Computed values

SbAsO4, sheet; HSE06@PBE; IP: 7.55 eV
Ge$_3$Sn (space group No. 164), (10$\bar{1}$0) slab, 3.6 Å thick hydrogen-passivated film; HSE06 hybrid DFT; calculated energy gap: 1.91 eV
MgF2 (space group Imma), neutral F vacancy (2-fold site), 24-atom cell; HSE06@PBE; calculated largest energy gap near the Fermi level: 5.927 eV; calculated HOMO-LUMO gap: 1.533 eV; net spin magnetisation per cell: 1 Bohr magnetons; largest on-site spin moment: 0.057 Bohr magnetons; vs experimental value: undoped MgF2 (P42/mnm): band gap = 12.0 eV
PbBi2Se4 (space group R-3m), sheet, 2 layers; rev-vdW-DF2; harmonic mean of the directional hole effective masses: 1.317 mₑ
dhcp Co (space group No. 194), (0001) slab, 4.0 Å thin film; DFT (PBE); vacuum work function: 5.02 eV; vs experimental value: Co (hcp, P63/mmc): work function = 5.1 eV ((0001) face, 300 K, photoemission)
VSnSe$_4$ (space group No. 10); PBE+D3(BJ); unit-cell edge length a: 5.675 Å; b lattice parameter: 3.564 Å; cell parameter along the c axis: 6.632 Å; theoretical density: 6.013 g cm⁻³; mean distance to the closest neighbouring atom: 2.541 Å; interaxial angle β in the conventional cell: 91.57 deg
KZnAs (space group P63/mmc), neutral As vacancy, 24-atom cell, from the pure elements; DFT (PBEsol); E$_{form}$: 3.05 eV
PdZnAl$_4$ (space group No. 166), In incorporated on the Zn sublattice, on 1 of 4 sublattice sites; DFT (PBEsol); energy of substitution: 0.70 eV
In4AlP5 (space group I-4), Te substituting for P (next to 4 In), 1 in 15; r²SCAN+D3(BJ); calculated largest energy gap near the Fermi level: 1.483 eV; calculated HOMO-LUMO gap: 0.000 eV; vs experimental value: Al0.2In0.8P (P63mc): band gap = 1.8 eV (nanostructure, 300 K, broad cathodoluminescence peak assigned to the shell)
RbNaBeF$_4$ (space group No. 173); DFT (PBEsol); formation energy from the elements: -3.02 eV atom⁻¹
NbW$_2$CN$_2$ (space group No. 187); MS2 (remark: doubtful); density of states within about 0.4 eV of the Fermi energy: 0.265 states/eV per atom
PtNiGeSi, thin film exposing the (010) face, ca. 12 Å thick, outermost platinum exchanged for ruthenium; DFT (PBE); mean distance to the closest neighbouring atom: 2.353 Å; geometric thickness (center to center of the outermost atoms): 10.70 Å; nearest-neighbour distance from a substitution site to the rest of the slab: 2.311 Å
MnRh (space group No. 221), (110) slab, 6.3 Å thin film; DFT (PBEsol); calculated energy gap: 0.00 eV
Li2SnN2 (space group P-3m1), (10-11) surface, 5.1 Å film; PBE0@PBE; calculated direct gap E$_g$,dir: 2.745 eV
ZnSnSi$_2$O$_7$ (space group No. 5), Ge incorporated on the Si sublattice, on 1 of 6 sublattice sites; PET-OMat-S+D3(BJ) (machine-learned potential); energy of substitution: 3.46 eV
NbMoN$_2$ (space group No. 194), (11$\bar{2}$0) slab, 5.8 Å thin film; DFT (PBE); specific surface energy: 2.46 J/m2